{"compound": "HfTa2C", "space_group": "Amm2, orthorhombic", "method": "BEEF-vdW", "remark": "doubtful: it includes the strain energy of another functional's geometry", "energy relative to the Cmmm order with 67% unlike pairs [meV/atom]": 135.7}
{"compound": "Ga2SbAs", "space_group": "Cmmm, orthorhombic", "method": "M11", "remark": "doubtful: a label or description may not fit the structure that was computed", "calculated band gap [eV]": 4.56, "observed": "GaAs0.5Sb0.5 (alloy, F-43m): band gap = 0.81 eV"}
{"compound": "NaMnAs", "space_group": "P4/nmm", "method": "HSE06+D3(BJ)", "remark": "not the ground state", "density of states within about 0.2 eV of the Fermi level [states/eV per atom]": 0.230, "spin polarisation near the Fermi level [%]": -16.17, "largest spin moment on one atom [μB]": 3.863, "observed": "ordered moment = 4.01 μB (for Mn, at 14 K, by neutron diffraction)"}
{"compound": "Zr4AlCdC2", "space_group": "P-6m2", "method": "r2SCAN-L", "density of states within about 0.2 eV of the Fermi level [states/eV per atom]": 0.547}
{"compound": "AuCu3", "space_group": "Pmm2, orthorhombic", "method": "EAM (force field)", "volume [Å³ per atom]": 13.3, "observed": "AuCu3 (Pm-3m): volume = 13.08 Å³/atom (diffraction)"}
{"compound": "Cr2Te2BrI", "space_group": "Pmm2, orthorhombic", "system": "ferromagnetic (010) sheets with alternating magnetization", "method": "MS0", "remark": "doubtful: it includes the strain energy of another functional's geometry", "energy relative to the ferromagnetic start [meV per Cr atom]": 30.79}
{"compound": "Ti3Pd4Si4", "space_group": "Immm, orthorhombic", "method": "r2SCAN+SOC", "volume [Å³ per atom]": 15.0}
{"compound": "Li2GeO3", "space_group": "Cmc21", "system": "on the lattice of Li2SiO3", "method": "mBJ", "calculated band gap [eV]": 6.05, "observed": "unstrained Li2GeO3 (Cmc21): optical gap = 6.0 eV"}
{"compound": "Ti3VO8", "space_group": "Immm, orthorhombic", "system": "biaxial ε∥ = +1.5%, (100) plane", "method": "GGA-PBEsol", "density of states within about 0.4 eV of the Fermi level [states/eV per atom]": 0.317, "spin polarisation near the Fermi level [%]": 76.80, "largest spin moment on one atom [μB]": 0.823, "energy relative to the unstrained cell [meV/atom]": 4.885, "mean in-plane stress, positive in tension [GPa]": 5.324}
{"compound": "Zr3Pd2Cu", "space_group": "Cmmm, orthorhombic", "system": "at the lattice parameters of Zr3Co2Cu", "method": "r²SCAN", "mean distance to the nearest neighbour [Å]": 2.729, "mean distance from the Pd site to its 8 nearest neighbours [Å]": 2.786}
{"compound": "C10H4Bi2S2", "space_group": "P2_1/c, monoclinic", "method": "r2SCAN+SOC", "density of states within about 0.4 eV of the Fermi level [states/eV per atom]": 0.091}
{"compound": "KZnBi", "space_group": "P4/nmm, tetragonal", "method": "WC", "volume [Å³ per atom]": 30.0}
{"compound": "HfZrTiO6", "space_group": "P3m1", "method": "GGA-PBEsol", "formation energy [eV per atom]": -3.34}
{"compound": "corundum-type Mg4Ta2O9", "system": "biaxial ε∥ = -2%, (11-20) plane", "method": "HSEsol", "calculated band gap [eV]": 5.67}
{"compound": "AlW8", "space_group": "I4/mmm, tetragonal", "method": "MACE-MPA-0 (machine-learned potential)", "lowest optical phonon at the zone centre (negative if imaginary) [cm⁻¹]": 98.38}
{"compound": "HgPb3S3Se", "space_group": "Pmmm, orthorhombic", "method": "HSE03", "calculated band gap [eV]": 0.00}
{"compound": "MgCd7S4Se4", "space_group": "P3m1", "method": "r²SCAN", "volume [Å³ per atom]": 26.9}
{"compound": "CdZn4Se3Te2", "space_group": "Cm, monoclinic", "system": "biaxial ε∥ = +1.6%, (001) plane", "method": "SevenNet-0 (machine-learned potential)", "energy relative to the unstrained cell [meV/atom]": 2.453, "mean in-plane stress, positive in tension [GPa]": 0.904}
{"compound": "C6H5IN2", "space_group": "P-1, triclinic", "system": "external pressure of 4 GPa", "method": "HSE06+D3", "calculated band gap [eV]": 2.05}
{"compound": "Ba4SbI5", "space_group": "Immm, orthorhombic", "method": "r²SCAN", "volume [Å³ per atom]": 49.3}
{"compound": "PbTa2O6 (lead metatantalate)", "space_group": "P-31m, trigonal", "method": "GGA-PBEsol", "formation energy [eV per atom]": -2.58}
{"compound": "MnZn2", "space_group": "P4/mmm", "method": "LDA", "remark": "not the ground state", "calculated band gap [eV]": 0.00}
{"compound": "ScInS2", "space_group": "R3m, rhombohedral", "method": "SevenNet-l3i5 (machine-learned potential)", "bulk modulus [GPa]": 45}
{"compound": "Ba3Tl2O6", "space_group": "I4/mmm, tetragonal", "system": "at the lattice parameters of Ba3In2O6", "method": "r²SCAN", "calculated band gap [eV]": 0.00}